Simulation summary

ordered Mg$_{0.5}$Zn$_{0.5}$S$_{0.25}$Se$_{0.75}$ (No. 156), -0.5% (0001) biaxial strain
functional: GGA-PBEsol
static dielectric constant κ: 8

MnNi$_2$TiO$_6$ (No. 146)
functional: GGA-PBEsol
calculated E$_g$: 0.7 eV

ordered SnS$_{1.5}$Se$_{0.5}$ (No. 156), -2.4% (0001) biaxial strain
functional: PBE+D3(BJ)
cell parameter a: 3.619 Å
lattice parameter c: 12.00 Å
mass density: 5.035 g/cm3
average distance from each atom to its closest neighbor: 2.587 Å
min. S–1NN distance: 2.568 Å
maximum first-shell bond length around sulfur: 2.574 Å

CuZr (No. 63)
functional: PET-OMat-S (machine-learned potential)
total-energy difference E − E_Cm: 2.70 meV per atom

ScGe$_2$TaO$_6$ (No. 225)
functional: SevenNet-l3i5 (machine-learned potential)
remark: without LO-TO splitting
highest Γ-point phonon frequency: 894 cm^-1

ordered Hf$_{0.5}$Ti$_{0.5}$N (No. 164)
functional: revPBE
N(E$_F$): 0.409 states/eV per atom
mean carrier speed at the Fermi energy: 4.134 10⁵ m/s

SnSi$_5$C$_6$ (No. 6), -0.75% (001) biaxial strain
functional: GGA-PBEsol
cell parameter a: 5.442 Å
unit-cell edge length b: 3.138 Å
lattice parameter c: 7.767 Å
mass density: 4.147 g/cm3
average distance from each atom to its closest neighbor: 1.893 Å
min. C–1NN distance: 1.828 Å

Ta4Nb2N3 (Cm), +1% biaxial strain in the (001) plane
functional: rSCAN
DOS near E$_F$ (about ±0.2 eV): 0.349 states/eV per atom

K3Cl2Br (P-3m1), +1% biaxial strain in the (0001) plane
functional: GGA-PBE
CBM effective mass: 0.38 m₀

ordered Rb$_{0.5}$K$_{0.5}$Br$_{0.5}$I$_{0.5}$ (No. 123), +2.4% (001) biaxial strain
functional: GGA-PBE
lowest Γ-point phonon frequency excluding acoustic modes (imaginary reported as negative): 28.36 cm^-1
⟨ε$_∞$⟩: 2.561
n$_{avg}$ (long-wavelength limit, mean over directions): 1.600
n$_e$ − n$_o$: 0.005

CaMnF$_4$ (No. 140), -2.4% (001) biaxial strain
functional: GGA-PBE
lowest Γ-point phonon frequency excluding acoustic modes (imaginary reported as negative): -72.15 cm^-1

BaSn (Cmcm)
functional: GGA-PBEsol
cell volume per atom: 38 Å³ per atom
lab value: volume = 38.53 Å³/atom (diffraction)